Computed values

Mg₄Sc₄ZnAg [Cmmm]
functional: DFT-r2SCAN
lowest zone-centre optic mode frequency (negative when imaginary): 39.27 cm⁻¹

2H-molybdenum ditelluride, uniaxial [112̄0] strain of +1%
functional: rev-vdW-DF2
lowest zone-centre optic mode frequency (negative when imaginary): 24.63 cm⁻¹
average lattice thermal conductivity at 300 K: 15.78 W m⁻¹ K⁻¹
κph(300 K) perpendicular to the c axis: 22.54 W m⁻¹ K⁻¹
mean phonon thermal conductivity κph at 300 K, excluding phonon-isotope scattering: 16.78 W m⁻¹ K⁻¹
observed: unstrained MoTe2 (P63/mmc): thermal conductivity = 2.5 W/(m K) (single crystal, along c, 300 K, TDTR), thermal conductivity = 19 W/(m K) (single crystal, in the basal plane, 300 K, beam-offset TDTR)

Ba₂SeH₂ [I4/mmm]
functional: DFT-PBEsol
lowest zone-centre optic mode frequency (negative when imaginary): 73.14 cm⁻¹
direction-averaged optical dielectric constant: 5.448
directionally averaged long-wavelength refractive index: 2.334
optical birefringence (extraordinary minus ordinary): 0.001

Ta₃P₅ [Cmcm], under biaxial strain of -1.5% in the (010) plane
functional: DFT-r2SCAN
lowest zone-centre optic mode frequency (negative when imaginary): 36.37 cm⁻¹